DFT results

At the r²SCAN level, PdPb2 (I4/mcm) shows a bulk modulus K of 74 GPa.

According to r²SCAN, PdY₂ (I4/mcm) has a bulk modulus K of 67 GPa.

According to r2SCAN+rVV10, AgBi₂Te₄ (R3̄m) has a modulus of elasticity in shear of 10 GPa and a modulus of elasticity of 28 GPa.

At the HSE06+D3 level, N₇₁SbW₄ (P1) (no spin) shows an E_form of 0.68 eV per atom.

According to r2SCAN+rVV10, TiSb₂ (titanium diantimonide) (I4/mcm) has a mean atomic volume of 21.4 Å^3/atom. In the lab, TiSb2 (I4/mcm) shows a volume of 21.42 Å³/atom (293 K, diffraction).

According to r²SCAN, AuNb₂Re (P4/nmm) has a ρ of 13.95 g/cc, a cohesive energy (E_coh) of 6.15 eV per atom and a N(EF) of 0.572 per eV per atom.

According to the study of a defect (r2SCAN, against HSE06's band edges), P on S's site in LiBe2GaS4 (I-4) has a defect formation energy at mid-gap under the most favorable growth conditions of 1.60 eV.

At the r²SCAN level, B₄MoRh (Pmma) shows a bulk modulus K of 288 GPa.

According to r2SCAN+rVV10, As₂GeTe₅ (Pnma) has a net magnetic moment μ of 0.00 μB/atom.

According to r²SCAN, Hf₄N₄Tl₃Zr₂ (P6̄m2) has an E_form of -1.16 eV per atom.

At the r²SCAN level, BiLi₈O₁₂Pb₂Tl (C2) shows a bulk modulus K of 80 GPa.

According to r2SCAN+U+rVV10, MoO₆TaTh (Pna2₁) has an E_form of -3.21 eV per atom.

According to r²SCAN, CuAlSiSe4 (I-4) has a ρ of 4.43 g/cc, an energy relative to competing phases of 9 meV/atom and a cohesive energy (E_coh) of 3.83 eV per atom. Experimentally, CuAlSiSe4 (tetragonal) has a density of 4.23 g/cm³.

According to r²SCAN, NiO (P63mc) has a mean atomic volume of 10.8 Å^3/atom. Measurements on NiO (Fm-3m) find a volume of 9.11 Å³/atom (diffraction).

According to r²SCAN, InLu₂Tc₃ (P6₃/mmc) has a modulus of elasticity in shear of 48 GPa and a modulus of elasticity of 131 GPa.

At the r²SCAN level, CuRh₂Sn₃Zr₃ (Imm2) shows a ρ of 8.00 g/cc, an energy relative to competing phases of -36 meV/atom, a cohesive energy (E_coh) of 5.36 eV per atom and a N(EF) of 0.77 per eV per atom.

At the the study of a defect (r2SCAN, along one configuration coordinate) level, a Si substitutional on P in Al₈As₅Ga₂P₅ (C2) shows a total Huang-Rhys (HR) factor of the defect centre of 2.9 and an acceptor-related photoluminescence bandwidth (room temperature) of 0.20 eV.

At the r²SCAN level, the (1 1 1̄) surface plane of O₇Sr₄W (P2₁) shows a surface energy of 0.85 J/m^2.

According to r2SCAN+rVV10, CsLi₃MgTe₃ (Cmme) has a mean atomic volume of 29.5 Å^3/atom.

At the r²SCAN level, Co₃Hf₂Mn (R3̄m) shows a ρ of 11.60 g/cc, an energy relative to competing phases of 72 meV/atom, a cohesive energy (E_coh) of 5.31 eV per atom and a N(EF) of 0.58 per eV per atom.

At the a fit to the RPA's screening (on r2SCAN's bands) level, InNaSe₆SnTe (C2) shows an inverse range of the dielectric screening of 1.16 Å⁻¹.

According to r²SCAN, Al₂Nb (Cmmm) has a modulus of elasticity in shear of 88 GPa and a modulus of elasticity of 217 GPa.

According to r²SCAN, TaZn2Ga (I4/mmm) has a modulus of elasticity in shear of 46 GPa and a modulus of elasticity of 124 GPa.

According to r²SCAN, N₄₀RhSc₈Ti₃₁ (P4/m) has an E_form of -1.91 eV per atom.

At the r2SCAN+rVV10 level, ZrW₂O₈ (zirconium tungstate) (P1̄) shows a modulus of elasticity in shear of 55 GPa and a modulus of elasticity of 133 GPa.

According to r²SCAN, the (1 1 4) surface plane of Al₇Co₂Ga₃Zr₂ (Pmm2) (no spin) has a surface energy of 1.47 J/m^2.

At the r2SCAN+rVV10 level, MnIn31As31Se (Cm) shows a mean atomic volume of 28.1 Å^3/atom.

According to r2SCAN+U, O₁₆SiV₃Y₄ (C222) (remark: the magnetic order is undecided) has a highest magnetic moment on any atom of 0.18 μB, a magnetization of 0.04 T, a spin polarization ratio at the Fermi energy (absolute value) of 99 % and an E(lowest non-FM order) − E(FM) of 0.0 meV per magnetic atom.

At the r²SCAN level, B₂Co₃Pa (P6/mmm) shows a net magnetic moment μ of 0.12 μB/atom.

According to r²SCAN, AuRhSn₂ (Pmma) has a mean atomic volume of 20.8 Å^3/atom.

According to DD-r2SCANH with spin-orbit coupling, Mg₅SSe₃Te (P2₁) has a calculated energy band gap of 4.36 eV.

At the r²SCAN level, IrMg₂Si (R3m) shows a ρ of 6.58 g/cc, a cohesive energy (E_coh) of 4.33 eV per atom and a N(EF) of 0.227 per eV per atom.